DFT results

PBEsol gives Fe substituting for Pt in PtCu3 [Pm-3m] (11.1% Fe) a unit-cell parameter a of 3.659 Å, a doped-site bond distance d_avg, averaged over the 12 nearest neighbours of 2.558 Å and a volume change per atom of -0.593 %.
r2SCAN predicts that IrBiSb [P2_1/c] has a unit-cell parameter a of 6.805 Å, a lattice parameter b of 6.715 Å, a cell length c of 6.877 Å, a density ρ of 12.19 g cm⁻³, a ⟨dNN⟩ of 2.670 Å and a conventional-cell β of 115.0 deg.
r2SCAN gives the Cd_Ag defect (13-fold site) in Ag2Cu3 [P4/nmm] (1/16 substitution) a unit-cell parameter a of 2.909 Å, a cell length c of 16.39 Å, a doped-site bond distance d_avg, averaged over the 13 nearest neighbours of 2.870 Å and a volume change per atom of 0.419 %.
r2SCAN gives Hf substituting for Sc in Heusler ScCu2Ga [Fm-3m] (1 in 8) a unit-cell parameter a of 6.132 Å, a doped-site bond distance d_avg, averaged over the 8 nearest neighbours of 2.658 Å and a volume change per atom of 0.034 %.
r2SCAN gives the B_C defect (site 3 of 4) in Hf2TiC3 [P-3m1] (1/24 substitution) a unit-cell parameter a of 3.223 Å, a cell length c of 15.71 Å, a doped-site bond distance d_avg, averaged over the 6 nearest neighbours of 2.334 Å and a volume change per atom of 0.401 %.
r2SCAN predicts that the Mg_Ti defect (site 2 of 4) in Ti9NbZn2 [P4/mmm] (1/18 substitution) has a unit-cell parameter a of 4.024 Å, a cell length c of 12.37 Å, a doped-site bond distance d_avg, averaged over the 12 nearest neighbours of 2.858 Å and a volume change per atom of 0.664 %.
r2SCAN predicts that Nb substituting for Si in A15 Mo3Si [Pm-3n] (1 in 8) has a unit-cell parameter a of 4.914 Å, a doped-site bond distance d_avg, averaged over the 12 nearest neighbours of 2.801 Å and a volume change per atom of 1.776 %.
r2SCAN gives the Hf_Zr defect (8-fold site) in Zr3GeO8 [I-42m] (1/6 substitution) a unit-cell parameter a of 5.012 Å, a cell length c of 10.46 Å, a doped-site bond distance d_avg, averaged over the 8 nearest neighbours of 2.188 Å and a volume change per atom of -0.570 %.
PBEsol predicts that the Au_Ni defect in HNiOCl [Cm] (1/9 substitution) has a unit-cell parameter a of 5.681 Å, a lattice parameter b of 3.308 Å, a cell length c of 5.843 Å, a doped-site bond distance d_avg, averaged over the 3 nearest neighbours of 2.284 Å and a volume change per atom of 3.305 %.
PBEsol gives the In_Ge defect in Fe3Ge [Pm-3m] (1/8 substitution) a unit-cell parameter a of 3.605 Å, a doped-site bond distance d_avg, averaged over the 12 nearest neighbours of 2.604 Å and a volume change per atom of 1.879 %.
r2SCAN gives Hg substituting for Ag in Ag2SnSSe2 [Cm] (1 in 12) a unit-cell parameter a of 7.353 Å, a lattice parameter b of 12.59 Å, a cell length c of 6.964 Å, a doped-site bond distance d_avg, averaged over the 4 nearest neighbours of 2.690 Å and a volume change per atom of 0.953 %.
r2SCAN gives pentatantalum trisilicide (Ta5Si3) [Fmmm] a unit-cell parameter a of 9.226 Å, a lattice parameter b of 9.234 Å and a cell length c of 11.86 Å.
r2SCAN predicts that Zr4In2AlGa [P4/mmm] has a unit-cell parameter a of 3.074 Å, a cell length c of 8.649 Å, a density ρ of 7.023 g cm⁻³, a ⟨dNN⟩ of 2.974 Å, an average distance between Al and its 12 nearest neighbours of 2.985 Å and an average distance between Ga and its 12 nearest neighbours of 2.985 Å.
r2SCAN predicts that the Hg_In defect in Sc2InN3 [P2/m] (1/4 substitution) has a unit-cell parameter a of 5.592 Å, a lattice parameter b of 3.234 Å, a cell length c of 7.909 Å, a doped-site bond distance d_avg, averaged over the 6 nearest neighbours of 2.381 Å and a volume change per atom of 0.921 %.
r2SCAN gives the Ga_Pb defect (site 5 of 5) in Pb5Sn2Se2Te5 [Cm] (1/15 substitution) a unit-cell parameter a of 7.756 Å, a lattice parameter b of 4.485 Å, a cell length c of 25.98 Å, a doped-site bond distance d_avg, averaged over the 6 nearest neighbours of 3.138 Å and a volume change per atom of -1.351 %.
In experiments on BaNiGe (Pnma), a = 5.969, b = 4.195, c = 11.993 Å (293 K, diffraction, on the paper's own axes). r2SCAN predicts that BaNiGe [Pnma] has a unit-cell parameter a of 6.016 Å, a lattice parameter b of 4.173 Å, a cell length c of 12.05 Å, a density ρ of 5.897 g cm⁻³, a ⟨dNN⟩ of 2.583 Å and a shortest nearest-neighbor distance of 2.301 Å.
r2SCAN gives the Se_As defect (site 2 of 2) in Ba2GeAs2 [P2_1/c] (1/16 substitution) a unit-cell parameter a of 8.780 Å, a lattice parameter b of 9.780 Å, a cell length c of 7.731 Å, a mean shortest interatomic distance from the doping site of 2.554 Å and a volume change per atom of 0.112 %.
r2SCAN predicts that the Si_Bi defect in KLi6BiO6 [R-3m] (1/4 substitution) has a unit-cell parameter a of 8.279 Å, a cell length c of 7.200 Å, a doped-site bond distance d_avg, averaged over the 6 nearest neighbours of 1.848 Å and a volume change per atom of -3.852 %.
r2SCAN gives the Cd_Mg defect (site 2 of 2) in Mg3Sc9O2 [P-3m1] (1/6 substitution) a unit-cell parameter a of 6.380 Å, a cell length c of 7.820 Å, a doped-site bond distance d_avg, averaged over the 12 nearest neighbours of 3.185 Å and a volume change per atom of -0.817 %.
r2SCAN+D3(BJ) gives the As_Te defect (next to 2 Sb and 1 Sc) in ScSbSe2Te [P1] (1/6 substitution) a unit-cell parameter a of 3.930 Å, a lattice parameter b of 7.144 Å, a cell length c of 10.11 Å, a doped-site bond distance d_avg, averaged over the 3 nearest neighbours of 2.684 Å and a volume change per atom of -1.930 %.
r2SCAN predicts that the Br_Se defect in Cu2InBSe4 [I-4] (1/20 substitution) has a unit-cell parameter a of 5.531 Å, a cell length c of 10.93 Å, a mean shortest interatomic distance from the doping site of 2.539 Å and a volume change per atom of 1.508 %.
r2SCAN predicts that Zr7C3N4 [Cm] has a unit-cell parameter a of 5.686 Å, a lattice parameter b of 3.285 Å and a cell length c of 18.84 Å.
r2SCAN gives the S_O defect in Zr3O [R-3c] (1/8 substitution) a unit-cell parameter a of 5.693 Å, a cell length c of 15.79 Å, a doped-site bond distance d_avg, averaged over the 6 nearest neighbours of 2.447 Å and a volume change per atom of 2.591 %.
r2SCAN predicts that Cl substituting for O in KBa2BiO [P2/m] (1 in 6) has a unit-cell parameter a of 5.383 Å, a lattice parameter b of 5.532 Å, a cell length c of 5.519 Å, a doped-site bond distance d_avg, averaged over the 6 nearest neighbours of 3.004 Å and a volume change per atom of 4.370 %.